Simulation summary

Li2SiO3 [Cmc21]; HSE06@PBE; calculated E<sub>g</sub> (direct) 7.668 eV
HfO<sub>2</sub> (hafnium oxide) [P4<sub>2</sub>/nmc]; GLLB-SC; calculated E<sub>g</sub> (direct) 7.879 eV; vs observed: HfO2 (monoclinic, P21/c): smallest direct gap 5.61 eV (powder, 300 K, diffuse reflectance)
ScGa<sub>3</sub>O<sub>6</sub> [Cm], +3% biaxial strain in the (001) plane; DFT-PBEsol; calculated E<sub>g</sub> (direct) 2.583 eV
NaYbSe2 [R-3m], -3% uniaxial strain along [1-100]; DFT-PBE (remark: 4f levels left out); calculated E<sub>g</sub> (direct) 2.748 eV